DFT results

Within HSE06+D3(BJ), oxygen (O) (space group C2/c) is found to have a calculated band-gap energy of 0.52 eV.

Within HSE06, Ag3Pt (space group Pm-3m) is found to have a calculated band-gap energy of 0.00 eV.

BiNiNb2 (space group P21/m) was studied in HISS, where its calculated band-gap energy equals 0.00 eV.

Within rev-vdW-DF2, Si2C3 (space group R3m) (external pressure of 2 GPa) is found to have a calculated band-gap energy of 0.00 eV.

Si5Ge4Sn (space group Imm2) was studied in GW (G₀W₀@HSE06), where its calculated band-gap energy equals 0.70 eV.

Within HSEsol, Co4InNi (space group P-6m2) is found to have a calculated band-gap energy of 0.00 eV.

Sn2Pb3SeTe4 (space group Cm) was studied in PBEsol (remark: doubtful: it relaxed to a cell whose proportions differ from the given one's by over 8%), where its calculated band-gap energy equals 0.18 eV.

Within OFR2, Co3FeB4 (space group Pm) (-2.25% strain along [010], no Poisson relaxation) is found to have a calculated band-gap energy of 0.00 eV.

Within PBEsol+DMFT, Ga5NiPdSr (space group Imm2) is found to have a calculated band-gap energy of 0.00 eV.

orpiment (arsenious sulfide) (-1% (010) biaxial strain) was studied in r²SCAN0, where its calculated band-gap energy equals 3.56 eV. Experiment gives unstrained As2S3 (orpiment, P21/c) a band gap of 2.6 eV (approximate).

ilmenite-type lithium metaniobate (uniaxial strain ε = +1.5% along [1-100]) was studied in GW (G₀W₀@HSE06), where its calculated band-gap energy equals 6.35 eV. In experiments on unstrained LiNbO3 (R3c), the band gap is 4.09 eV (UV absorption edge).

TiHf2O5 (space group Cmc21) (external pressure of 6 GPa) was studied in r2SCAN, where its calculated band-gap energy equals 0.36 eV.

ZnPd2Ni4Re (space group P-4m2) was studied in HSE06, where its calculated band-gap energy equals 0.00 eV.

Within SG4, LiAg8 (space group P-3m1) is found to have a calculated band-gap energy of 0.00 eV.

Ru4W (space group I4/m) (in the WAl4 lattice) was studied in r2SCAN, where its calculated band-gap energy equals 0.00 eV.

Ga2AlIn3P3Sb3 (space group P31m) (in the In3AlGa2As3Sb3 lattice) was studied in HSE06, where its calculated band-gap energy equals 0.40 eV.

HfAgCuRb2Te4 (space group C222) (external pressure of 1 GPa) was studied in PBEsol, where its calculated band-gap energy equals 1.17 eV.

Within r²SCAN+rVV10, Hf2S2SeTe (space group Cm) (Cm order with 50% unlike pairs) (remark: doubtful: a label or description may not fit the structure that was computed) is found to have a calculated band-gap energy of 0.25 eV.

C2Cl4N3P (space group Cmcm) (+1.5% (010) biaxial strain, out-of-plane dimension fixed) was studied in HISS, where its calculated band-gap energy equals 5.50 eV.

dimagnesium iron hexahydride (Mg2FeH6) (space group Fm-3m) was studied in GW (G₀W₀@PBE), where its calculated band-gap energy equals 2.96 eV.

zinc monoselenide (ZnSe) (+3.6% shear, axes [110] and [001]) was studied in HSE06, where its calculated band-gap energy equals 2.23 eV. Experiment gives unstrained ZnSe (F-43m) a band gap of 2.7 eV (bulk).

Within HSE06, ZnSb2 (space group P-3m1) (in the CdSb2 lattice) is found to have a calculated band-gap energy of 0.00 eV.

V2TaNbC4 (space group C2/m) was studied in SCAN, where its calculated band-gap energy equals 0.00 eV.

Within rSCAN, Hf6CoGa2 (space group P-62m) (at 8 GPa) is found to have a calculated band-gap energy of 0.00 eV.

Within HSE06, PdO2F (space group C2221) (+1.5% (010) biaxial strain) is found to have a calculated band-gap energy of 0.00 eV.

Within GAM, MgZrGa6 (space group Cm) is found to have a calculated band-gap energy of 0.00 eV.

Within r²SCAN+D3(BJ)-ATM+SOC, C12H10As2Te2 (space group P1) is found to have a calculated band-gap energy of 0.97 eV.

Au4NbMg3 (space group P4/mmm) was studied in PBEsol+DMFT, where its calculated band-gap energy equals 0.00 eV.

RbVS2 (space group R-3m) was studied in HSE06 (remark: doubtful), where its calculated band-gap energy equals 1.98 eV.

Fe4USi4 (space group I4/m) (+3.6% (001) biaxial strain, out-of-plane dimension fixed) was studied in HISS (remark: not the ground state), where its calculated band-gap energy equals 0.00 eV.

Within HSEsol+SOC, ScCsH2P2O8 (space group P21/c) (uniaxial strain ε = +3% along [100]) is found to have a calculated band-gap energy of 6.93 eV.

Within HSE06, Tl4AsP3S8Se8 (space group C2) (in the In4AsP3S8Se8 lattice) is found to have a calculated band-gap energy of 1.74 eV.